Benchmark for K2NiO2 (I4/mmm)

Lattice constant a: measured: 3.953 Å (diffraction) | calculated: HSE06 3.96 Å; PBE 4.017 Å; PBEsol 3.918 Å
Volume: measured: 20.06 Å³/atom (diffraction) | calculated: r2SCAN+rVV10 19.18 Å³/atom; PBE+U 20.48 Å³/atom; r2SCAN+U 19.67 Å³/atom; PBE 20.67 Å³/atom; PBEsol 19.39 Å³/atom; SevenNet-0+D3(BJ) (machine-learned potential) 19.72 Å³/atom; SevenNet-l3i5 (machine-learned potential) 20.7 Å³/atom; PET-OMat-S (machine-learned potential) 20.58 Å³/atom; LDA+U 18.07 Å³/atom; MACE-MPA-0 (machine-learned potential) 21.33 Å³/atom; PW91 20.19 Å³/atom; HSE06 20.19 Å³/atom; r2SCAN 19.64 Å³/atom
Lattice constant c: measured: 12.838 Å (diffraction) | calculated: PBEsol 12.63 Å; HSE06 12.88 Å; PBE 12.8 Å